| formula | symmetry | expt. | functional | result |
|---|---|---|---|---|
| MnRuP | No. 129 | - | r²SCAN+rVV10 | theoretical band gap 0.0 eV |
| Na2ZnO2 | No. 72 | - | r²SCAN+U | net magnetic moment 0.0 μB/atom |
| YbIn2Se4 | Cccm | - | HSE06 | theoretical least direct gap 1.44 eV |
| Rb3MgH5 | I4/mcm | Rb3MgH5 (P4/ncc): volume = 22.23 Å³/atom (diffraction) | r2SCAN | volume 21 Å³/atom |
| Mn6FeIrGe | No. 31 | - | r2SCAN | largest atomic moment 3.67 μB; magnetisation 0.00 T; size of the spin polarisation at Fermi level 0.0 %; lead of parallel spins over the best other order -188 meV per magnetic atom |
| Cs2TeAt6 | No. 225 | - | HSE06 | theoretical band gap 1.1 eV |
| LiBiTc2O6 | No. 148 | - | r2SCAN | density 7.28 g/cm³; energy above competing phases 71 meV/atom; cohesive energy 4.95 eV/atom |
| C4N4S4 | No. 2 | - | r²SCAN+D4 | formation energy 0.5 eV/atom |